DFT results

formula & space group & system & method & remark & highest zone-center phonon [cm⁻¹] & expt. \\
\hline
rhombohedral ScYAl2O6 & R32 & - & PBE & without LO-TO splitting & 741 & - \\
hexagonal Ta3SnTe6 & P63/mcm & - & MACE-MPA-0 (machine-learned potential) & without LO-TO splitting & 194 & - \\
tetragonal RuPtIr4Si6 & I-42m & - & PET-OMat-S (machine-learned potential) & doubtful: it relaxed to a cell whose proportions differ from the given one's by over 8%; without LO-TO splitting & 482 & - \\
osbornite (titanium mononitride) & - & under biaxial strain of +3% in the (001) plane & MEAM (force field) & without LO-TO splitting & 606 & - \\
CdMg4S3Se2 & R3m & - & PET-MAD-S 1.6 (machine-learned potential) & without LO-TO splitting & 397 & - \\
trigonal ScCu2InO4 & P-3m1 & - & LDA & without LO-TO splitting & 760 & - \\
rhombohedral AgAlSSe & R3m & under biaxial strain of +3% in the (0001) plane & PET-OMAD-S+D3(BJ) (machine-learned potential) & without LO-TO splitting & 513 & - \\
trigonal TiPtSe4 & P-3m1 & - & GFN1-xTB (tight binding) & doubtful: it relaxed to a cell whose proportions differ from the given one's by over 8%; without LO-TO splitting & 239 & - \\
tetragonal Ba3HfSn2O9 & P4/mmm & - & SevenNet-l3i5 (machine-learned potential) & without LO-TO splitting & 682 & - \\
GeSi3 & P2/m & +0.5% uniaxial strain along [100] & Tersoff (force field) & without LO-TO splitting & 526 & Si0.75Ge0.25 (diamond-type random alloy, Fd-3m): highest zone-centre phonon = 502 cm⁻¹ (film, 300 K, Raman scattering) \\
rhombohedral magnesium tin nitride (MgSnN2) & R3m & - & LDA & without LO-TO splitting & 682 & - \\
rhombohedral Ga3BP4 & R3m & - & MACE-MPA-0+D3(BJ) (machine-learned potential) & without LO-TO splitting & 572 & - \\
cubic NiInSn & F-43m & - & PET-OMat-S (machine-learned potential) & without LO-TO splitting & 164 & - \\
W2TeSe3 & - & 2D sheet & r²SCAN & without LO-TO splitting & 294 & - \\
geikielite (magnesium metatitanate) & R-3 & - & MACE-MPA-0 (machine-learned potential) & without LO-TO splitting & 698 & highest zone-centre phonon = 714 cm⁻¹ (powder, 293 K, Raman spectroscopy) \\
YSc2In3N6 & Cm & - & PET-OMat-S (machine-learned potential) & without LO-TO splitting & 575 & - \\
orthorhombic magnesium aluminum oxide (MgAl2O4) & Imma & - & r2SCAN+D4 & without LO-TO splitting & 780 & MgAl2O4 (cubic spinel, Fd-3m): highest zone-centre phonon = 768 cm⁻¹ (single crystal, confocal Raman) \\
trigonal Al2NP & P3m1 & +2.4% axial strain along [1-100] at fixed cross-section & PW91 & doubtful: the k-mesh, or the interpolation on it, may be too coarse; without LO-TO splitting & 620 & - \\
orthorhombic PbSrTi2O6 & Amm2 & - & MACE-MPA-0 (machine-learned potential) & without LO-TO splitting & 709 & - \\
Cd4Se3Te & P3m1 & -1.5% uniaxial strain along [0001] & bond-order (force field) & without LO-TO splitting & 223 & - \\
In2AlN3 & Imm2 & -1.2% uniaxial strain along [001] & PBEsol & without LO-TO splitting & 673 & - \\
cubic VNiSi & F-43m & using the TaNiSi cell parameters & PET-OMat-S (machine-learned potential) & without LO-TO splitting & 279 & - \\
trigonal InScN2 & P3m1 & - & PBEsol & without LO-TO splitting & 561 & - \\
hexagonal VMo2N3 & P-6m2 & - & SevenNet-0 (machine-learned potential) & without LO-TO splitting & 444 & - \\